Task: estimate the r²SCAN result for the (110) face of NbRhAl2 [P4/mmm] (6.2 Å thin film).
Answer: density of states within about 0.2 eV of the Fermi level 0.760 states/eV per atom

Task: estimate the HSE result for a bismuth dopant on a germanium site in Cu7Ge [Fm-3m] (on 1 of 4 sublattice sites) (remark: doubtful).
Answer: density of states within about 0.4 eV of the Fermi level 0.233 states/eV per atom

Q: What does r2SCAN+D3(BJ)-ATM give for a tellurium dopant on a bromine site in a sheet of NbS2Br2 (on 1 of 12 sublattice sites) (remark: doubtful)?
A: The ionization potential is 5.77 eV.

Task: estimate the r²SCAN result for the (110) surface of Hf5Co4Pd [P4/mmm] (8.8 Å film).
Answer: magnetic moment 0.25 μB/atom

Q: What does r²SCAN give for neutral antisite aluminum on the arsenic sublattice in Ti6AlAs2 [P31m] (27-atom supercell)?
A: The mean outward shift of the defect site's first shell of neighbours is 0.023 Å and the largest shift of a host atom is 0.037 Å.

Q: What does GGA-PBEsol give for the (101) face of Rb2VF2Br4 [I4/mmm] (11.6 Å thin film)?
A: The surface energy is 0.06 J/m2.

Q: What does PET-OMat-S (machine-learned potential) give for K3In2Br5 [I4/mmm]?
A: The shear modulus (Hill average) is 6.99 GPa, the Young's modulus (Hill average) is 18.15 GPa, the elastic constant C11 is 23.90 GPa, the elastic constant C12 is 15.04 GPa, the elastic constant C13 is 6.01 GPa and the elastic constant C33 is 33.28 GPa.

Task: estimate the r²SCAN result for the (001) face of Ag2Cu3Al2 [C2/m] (6.9 Å thin film).
Answer: mean distance to the nearest neighbour 2.520 Å, distance between the film's outermost nuclei 5.522 Å and shortest distance between two atoms 2.434 Å

Task: estimate the MACE-MPA-0 (machine-learned potential) result for a niobium dopant on a titanium site in Ti2MoGe6 [C222] (on 1 of 8 sublattice sites).
Answer: substitution energy 0.26 eV

Q: What does GGA-PBEsol give for rock-salt yttrium antimonide [Fm-3m]?
A: The longitudinal speed of sound in a polycrystal is 4.376 km/s, the transverse speed of sound in a polycrystal is 2.512 km/s and the elastic Debye temperature is 271.6 K.

Q: What does HSE give for the (10-10) face of BaPd2Ga [P63/mmc] (3.8 Å thin film) (remark: doubtful: it includes the strain energy of another functional's geometry)?
A: The surface energy is 1.04 J/m2.

Q: What does GGA-PBEsol give for CsHgBrICl [P21/m]?
A: The hole mass (harmonic mean over directions) is 1.173 m_e, the shear modulus (Hill average) is 2.42 GPa, the Young's modulus (Hill average) is 6.39 GPa, the highest zone-centre vibration of the computed cell is 233.5 cm⁻¹, the Poisson's ratio (Hill average) is 0.319 and the longitudinal speed of sound in a polycrystal is 1.415 km/s.

Task: estimate the MACE-MPA-0 (machine-learned potential) result for a chlorine dopant on an oxygen site (6-fold site) in Ca10Bi4O3 [I4/mmm] (on 1 of 6 sublattice sites) (remark: doubtful).
Answer: substitution energy 3.77 eV

Task: estimate the rev-vdW-DF2 result for Ta6CoSn2 [P31m].
Answer: density of states within about 0.4 eV of the Fermi level 0.645 states/eV per atom

Task: estimate the GAM result for the (10-10) face of ZrFeSb [P63mc] (11.2 Å thin film) (remark: doubtful: it includes the strain energy of another functional's geometry).
Answer: surface energy 1.23 J/m2

Q: What does r2SCAN+D3(BJ)-ATM give for neutral interstitial lithium in Al2S3 (aluminum sulfide) [R-3] (supercell of 70 atoms, under aluminum-rich conditions) (remark: doubtful: it includes the strain energy of another functional's geometry)?
A: The formation energy is -0.33 eV.

Q: What does PBEsol0 give for Ba2In2O5 (barium indate) [P4/mmm]?
A: The calculated widest gap near the Fermi level is 2.029 eV and the calculated gap between filled and empty levels is 2.029 eV.
In the lab, Ba2In2O5 (Ima2) shows an optical gap of 2.94 eV (at an unstated temperature, by diffuse reflectance spectroscopy, on a polycrystal).

Q: What does GGA-PBEsol give for BaEu2Cu6Al3 [C2/m]?
A: The bulk modulus is 59 GPa.

Task: estimate the DFT-LDA result for a neutral arsenic interstitial in SrAs [Immm] (supercell of 32 atoms, under strontium-rich conditions) (remark: doubtful: it includes the strain energy of another functional's geometry).
Answer: formation energy 1.80 eV

Q: What does r²SCAN give for an arsenic dopant on a selenium site (next to 3 Cu and 1 Si) in Cu2SiSe3 [Imm2] (on 1 of 15 sublattice sites)?
A: The substitution energy is 0.99 eV.

Q: What does HSE give for a (001) slab of MoNiB2 (thickness ≈ 13 Å, indices referred to the ordered cell, Co substituted for the outermost Ni)?
A: The calculated band gap is 0.00 eV.

Q: What does HSE give for the (110) surface of pyrite-type PbO2 [Pa-3] (3.8 Å film)?
A: The electron affinity is 6.35 eV.

Q: What does r²SCAN give for the (010) surface of IrSi [P21/c] (6.8 Å film)?
A: The density of states within about 0.2 eV of the Fermi level is 0.292 states/eV per atom.

Task: estimate the r²SCAN result for TiFe3C [Pm-3m].
Answer: lattice constant a 3.714 Å

Q: What does GGA-PBEsol give for Ce2Ru2Al [Cmce]?
A: The formation energy is -0.43 eV/atom.

Task: estimate the HSE result for a lead dopant on a sodium site (site 1 of 2) in Na2LiTlCl6 [R3] (on 1 of 6 sublattice sites).
Answer: substitution energy 1.62 eV

Task: estimate the GGA-PBEsol result for Cu3AgGa4O8 [R-3m].
Answer: elastic Debye temperature 448.8 K

Q: What does PET-MAD-S 1.6 (machine-learned potential) give for Mg4Pd9AuP4 [Cm] (near pair)?
A: The interaction energy of the pair (negative for attraction) is 0.682 eV.

Q: What does rev-vdW-DF2 give for Ti3NbS8 [P-3m1]?
A: The formation energy is -1.40 eV/atom.

Q: What does BEEF-vdW give for the (010) face of Ba2Cu3O5 [Immm] (7.9 Å thin film)?
A: The density of states within about 0.2 eV of the Fermi level is 0.465 states/eV per atom.

Q: What does DFT-LDA give for the (010) face of ordered InAs0.25Sb0.75 [C2/m] (6.2 Å thin film) (remark: doubtful: it includes the strain energy of another functional's geometry)?
A: The surface energy is 0.65 J/m2.

Q: What does PET-MAD-S 1.6 (machine-learned potential) give for the (10-11) face of Ni2CuSn4 [R-3m] (7.1 Å thin film)?
A: The surface energy is 0.92 J/m2.